When TlLuTe2 in R-3m (on the lattice of TlSbTe2) is calculated with GGA-PBE (remark: without LO-TO splitting), the ω_max(Γ) is 125 cm⁻¹. We ran EAM (force field) on Fe5Co2Pd3 in P4/mmm (remark: without LO-TO splitting) and found that its ω_max(Γ) is 284 cm⁻¹. We ran MACE-MPA-0 (machine-learned potential) on YSc2InN4 in I4/mmm (remark: without LO-TO splitting) and found that its ω_max(Γ) is 543 cm⁻¹. We ran PET-MAD-S 1.6 (machine-learned potential) on ScGaAl2N4 in Pm (remark: without LO-TO splitting) and found that its ω_max(Γ) is 743 cm⁻¹. When MoSiC2 in P63mc is calculated with r²SCAN (remark: without LO-TO splitting), the ω_max(Γ) is 780 cm⁻¹. We ran PET-MAD-S 1.6 (machine-learned potential) on Au4NF in P-43m (under 2.5 GPa) (remark: without LO-TO splitting) and found that its ω_max(Γ) is 685 cm⁻¹. When a 2D slab of WSSe (+1.6% equibiaxial in-plane strain) is calculated with PET-MAD-S 1.6 (machine-learned potential) (remark: without LO-TO splitting), the ω_max(Γ) is 402 cm⁻¹. When MgGa2P2 in P6_3/mmc is calculated with GGA-PBE (remark: without LO-TO splitting), the ω_max(Γ) is 309 cm⁻¹. When Cu2InGaO4 in P-6m2 (+0.75% [0001] uniaxial strain) is calculated with GGA-PBE (remark: without LO-TO splitting), the ω_max(Γ) is 680 cm⁻¹. When B1 scandium(III) nitride (-1% biaxial strain parallel to (001)) is calculated with GGA-PBEsol (remark: without LO-TO splitting), the ω_max(Γ) is 340 cm⁻¹. When ScN (Fm-3m) is measured, the highest zone-centre phonon is 340.7 cm⁻¹ (film, spectroscopic ellipsometry). We ran PET-OMat-S (machine-learned potential) on Li4BN2Cl in P4/mmm (remark: without LO-TO splitting) and found that its ω_max(Γ) is 1653 cm⁻¹. We ran PET-OMAD-S (machine-learned potential) on fluorite-type cobalt disilicide (+1.5% biaxial strain parallel to (001)) (remark: without LO-TO splitting) and found that its ω_max(Γ) is 344 cm⁻¹. When ThGa2 in I41/amd (+1.6% biaxial strain in the (001) plane, other dimensions held) is calculated with MACE-MPA-0 (machine-learned potential) (remark: without LO-TO splitting), the ω_max(Γ) is 245 cm⁻¹. When ScBi2FeO6 in R3 (ε = +1.5% along [0001], all other strain components zero) is calculated with GGA-PBEsol (remark: not the ground state; without LO-TO splitting), the ω_max(Γ) is 626 cm⁻¹. We ran GGA-PBEsol on WRe in Cmmm (+1% biaxial strain in the (100) plane) (remark: without LO-TO splitting) and found that its ω_max(Γ) is 197 cm⁻¹. We ran GGA-PBE on beryllium silicon nitride (BeSiN2) in P-6m2 (remark: without LO-TO splitting) and found that its ω_max(Γ) is 1023 cm⁻¹.